Simulation summary

When Zr₄N₂AsSb in P6̄m2, No. 187 is calculated with SevenNet-l3i5 (machine-learned potential) (remark: doubtful: it relaxed to a cell whose proportions differ from the given one's by over 8%), the VRH shear modulus G is 49.04 GPa, the Young's modulus (Voigt–Reuss–Hill average) is 133.9 GPa, the elastic tensor component C11 is 223.1 GPa, the elastic tensor component C12 is 123.1 GPa, the elastic tensor component C13 is 144.3 GPa and the elastic tensor component C33 is 229.7 GPa. We ran WC on Ag₃CuAl₂ in P3m1, No. 156 and found that its mean density of states in a window of roughly ±0.2 eV centred on EF is 0.271 states/eV per atom. We ran DFT-r2SCAN on AuCuInGaTeSe₃ in P1, No. 1 and found that its V/N is 26.0 Å³/atom. When Ba2AgAs in R3m (on the lattice of Ba2AgP) is calculated with DFT (LDA), the computed minimum direct band gap is 0.789 eV. We ran DFT-r2SCAN on Pt₃Si₂ in R3̄m, No. 166 and found that its E_form is -0.42 eV/atom. When TiFe₄S₄ in I4/m, No. 87 is calculated with DFT (LDA) (remark: doubtful: it includes the strain energy of another functional's geometry), the alloy formation enthalpy from the I4/m parent compounds Ti₅S₄ and Fe₅S₄ is 17.70 meV per atom. We ran rVV10 on HfMoS₃Te in P3m1, No. 156 and found that its softest optical mode frequency at q = 0 (negative if unstable) is 21.83 cm⁻¹. When cubic BAs (ε_[001] = +1.5%, uniaxial) is calculated with DFT-PBEsol, the computed band gap is 0.95 eV. Experiment gives unstrained BAs (cubic (zinc blende), F-43m) a band gap of 1.82 eV (single crystal, 300 K, UV-visible absorption). We ran DFT-r2SCAN on B₂CS in I4̄2d, No. 122 and found that its a is 4.149 Å, its unit cell dimension c is 8.201 Å, its crystallographic density Dx is 3.091 g cm⁻³ and its mean distance to the closest neighbouring atom is 1.726 Å. When Sr₂GeSe₄ in Ama2, No. 40 is calculated with DFT-PBEsol, the V/N is 28.2 Å³/atom. Experimentally, it has a volume of 28.70 Å³/atom (diffraction). When TiPtAuZn in I-4m2 is calculated with DFT (LDA), the mean density of states in a window of roughly ±0.2 eV centred on EF is 0.731 states/eV per atom and the Fermi-surface average of vF is 4.038 10⁵ m/s. When Ta3Co2In3 in P-62m is calculated with DFT-PBEsol, the vt (polycrystal) is 2.466 km/s and the θD from elastic constants is 321.1 K. We ran DD-r²SCANH on Rb₂TlInTe₂ in Pm, No. 6 and found that its computed band gap is 1.91 eV. When TaNb2Se6H3 in Cm is calculated with HSE06+D3(BJ), the V/N is 15.6 Å³/atom. We ran MACE-MPA-0 (machine-learned potential) on Li2GaAlSe4 in I-42m (remark: without LO-TO splitting) and found that its highest Γ-point phonon frequency is 356 cm⁻¹. We ran MACE-MPA-0+D3(BJ) (machine-learned potential) on Ba3Y4O9 in R-3 and found that its E_form is -3.39 eV/atom. When Mg2ZnN2 in I4/mmm (-2% uniaxial strain along [100]) is calculated with DFT-HSE06, the computed band gap is 1.09 eV. When V2CGe in R3m is calculated with LDA (VWN), the mean density of states in a window of roughly ±0.2 eV centred on EF is 0.674 states/eV per atom and the Fermi-surface average of vF is 3.018 10⁵ m/s. When BaBi₂S₄ in R3̄m, No. 166 is calculated with r²SCAN+rVV10 (remark: without LO-TO splitting), the highest Γ-point phonon frequency is 267 cm⁻¹. When In₂AlBAs₄ in Amm2, No. 38 is calculated with DFT-PBEsol, the bulk modulus B0 is 69 GPa. When CsC₂O₂ in C2/m, No. 12 (ε_[010] = -2.4%, uniaxial) is calculated with DFT-HSE06, the computed minimum direct band gap is 4.256 eV. We ran DFT-HSE06 on NiPtAl₂ in Fm3̄m, No. 225 and found that its V/N is 13.2 Å³/atom. When Ga₄AlP₄Sb in Imm2, No. 44 (-2% isotropic strain within the (001) plane) is calculated with GFN1-xTB (tight binding) (remark: without LO-TO splitting), the highest Γ-point phonon frequency is 435 cm⁻¹. We ran PET-OMAD-S (machine-learned potential) on TiTaMo2 in Fm-3m and found that its bulk modulus B0 is 186 GPa.